Computed values

Calculations on orthorhombic RhCu (Cmmm) (pressurized to 3 GPa) with GGA-PBEsol yield a density of states within about 0.2 eV of the Fermi level of 1.247 states/eV per atom and a mean Fermi velocity of 3.503 10⁵ m/s.
In experiments on unstrained Ni2In3 (P-3m1), the volume is 17.65 Å³/atom (diffraction). Calculations on trigonal Ni2In3 (P-3m1) ((11-20) in-plane biaxial strain of +1%) with MACE-MPA-0 (machine-learned potential) yield a volume of 18.5 Å³/atom.
With PET-OMat-S (machine-learned potential), we obtain for CdMgHg2STe3 (Pmm2) an energy relative to the Pm order of -26.45 meV/atom.
Calculations on trigonal PbCd2S2Se (P3m1) with GGA-PBE yield a lattice constant a of 4.330 Å, a lattice constant c of 11.28 Å, a density of 5.214 g/cm³ and a mean distance to the nearest neighbour of 2.649 Å.